Calculations on a neutral lithium interstitial defect in hexagonal diamond Si [P6<sub>3</sub>/mmc, #194] (simulation box of 48 atoms) with GGA-PBEsol yield a largest host-atom relaxation distance of 0.065 Å.

With GGA-PBE, we obtain for the (10-10) surface of wurtzite AlAs [P63mc] (10.5 Å film) a CBM depth below vacuum of 3.77 eV. As measured, AlAs (F-43m) has an electron affinity of 3.5 eV (approximate value).

With GGA-PBE, we obtain for the (001) surface plane of PdAg<sub>2</sub> [Immm, #71] (13.0 Å thick) a DOS at the Fermi level of 0.350 states/eV per atom.

Calculations on the (101) surface plane of CuAl2-type Ta<sub>2</sub>Ni (9.6 Å thick) with GGA-PBE yield a work function of 4.26 eV.

With TPSS, we obtain for the (100) surface plane of In<sub>2</sub>Te<sub>5</sub> [I4/m, #87] (12.0 Å thick) an ionization potential (IP) of 5.42 eV.

With HSE06@PBE, we obtain for the (110) surface plane of BN [F-43m, #216] (3.8 Å thick) a computed E<sub>g</sub>^dir of 2.142 eV. As measured, BN (hexagonal (h-BN), P63/mmc) has a smallest direct gap of 6.4 eV (film, 300 K, photocurrent spectroscopy).

With PBE+D3(BJ), we obtain for the (0001) surface plane of 4H-Ag (7.0 Å thick) (remark: doubtful: the k-mesh, or the interpolation on it, may be too coarse) a work function of 4.50 eV. Experimentally, Ag (Fm-3m) has a work function of 4.74 eV.

With r²SCAN, we obtain for P substituting for C in Nb2C [P-3m1] (under -1% of biaxial strain in the (0001) plane, 1 in 9) a density of states within about 0.4 eV of the Fermi energy of 0.404 states/eV per atom.

Calculations on a neutral carbon interstitial defect in Be<sub>4</sub>HfTi<sub>3</sub>Si<sub>4</sub> [P2/m, #10] (relative to the pure elements, supercell of 24 atoms) with MACE-MPA-0 (machine-learned potential) yield a defect formation enthalpy ΔH<sub>f</sub> of 1.00 eV.

Calculations on SnSiO<sub>4</sub> [I4<sub>1</sub>md, #109] with HSE06@PBE yield a computed bandgap energy of 4.39 eV.

Calculations on the (11-20) surface plane of GaAlNAs [P3m1, #156] (5.3 Å thick) with GGA-PBE yield a CBM depth below vacuum of 4.21 eV.

Calculations on the (010) surface plane of CdZnSe<sub>2</sub> [Cm, #8] (10.3 Å thick) with GGA-PBEsol yield a mean nearest-neighbour (NN) spacing of 2.460 Å, a slab thickness between the outermost nuclei of 8.818 Å and a minimum interatomic distance of 2.367 Å.